Within GGA-PBEsol, Mg3Hg3S4Se2 (space group P4mm) is found to have a bulk modulus of 74 GPa.
CsLiS (space group P-6m2) was studied in MACE-MPA-0 (machine-learned potential), where its bulk modulus equals 25 GPa.
Within DFT-LDA, NaScS2 (space group P-3m1) is found to have a bulk modulus of 63 GPa.
Within GGA-PBEsol, SnHg2Se2Te (space group Imm2) is found to have a bulk modulus of 24 GPa.
Within SevenNet-0+D3(BJ) (machine-learned potential), HgZn3Se2Te2 (space group P3m1) is found to have a bulk modulus of 51 GPa.
TiCd2Sn (space group P4/mmm) was studied in PET-OMAD-S (machine-learned potential), where its bulk modulus equals 84 GPa.
Ta2NbSi2C5 (space group P3m1) was studied in PET-MAD-S 1.6 (machine-learned potential), where its bulk modulus equals 210 GPa.
Within PET-OMat-S (machine-learned potential), AgCdGaSe3 (space group Cm) is found to have a bulk modulus of 47 GPa.
FeNi4 (space group I4/m) was studied in MEAM (force field), where its bulk modulus equals 181 GPa.
ZrV2S2Se4 (space group C2) was studied in r2SCAN+rVV10, where its bulk modulus equals 39 GPa.
Within GGA-PBEsol, BaCuInSn2 (space group Imm2) is found to have a bulk modulus of 54 GPa.
TiHfCu2Ge4 (space group P4mm) was studied in GGA-PBEsol, where its bulk modulus equals 132 GPa.
Within r²SCAN, Sc3CoPt2 (space group P4/mmm) is found to have a bulk modulus of 132 GPa.
Within GGA-PBEsol, In3GaAl2P4As2 (space group Cm) is found to have a bulk modulus of 71 GPa.
Ta5Pt2 (space group I4/mmm) was studied in GGA-PBEsol, where its bulk modulus equals 230 GPa.
ZnIn2SnO6 (space group R3) was studied in GGA-PBEsol, where its bulk modulus equals 159 GPa.
ordered CoGa0.25Al0.75 (space group Pmmm) was studied in PET-OMat-S (machine-learned potential), where its bulk modulus equals 175 GPa.
CaCd2In (space group Fm-3m) was studied in GGA-PBEsol, where its bulk modulus equals 45 GPa.
Within HSE, Sc4Ti2MgZnN2 (space group I4/mmm) is found to have a bulk modulus of 122 GPa.
Within vdW-DF3-opt1, Sr2ScSbO6 (space group Fm-3m) is found to have a bulk modulus of 156 GPa.
Within DFT-LDA, GeSi10C (space group P3m1) is found to have a bulk modulus of 101 GPa.
Within GGA-PBEsol, LaSc5N6 (space group P-3m1) is found to have a bulk modulus of 190 GPa.
Within PET-OMAD-S (machine-learned potential), ZrS2 (space group Fd-3m) is found to have a bulk modulus of 43 GPa. In the lab, ZrS2 (P-3m1) shows a bulk modulus of 32.7 GPa (powder, synchrotron XRD without pressure medium).
Cd2Zn3S3Se2 (space group R3m) was studied in Stillinger-Weber (force field), where its bulk modulus equals 74 GPa.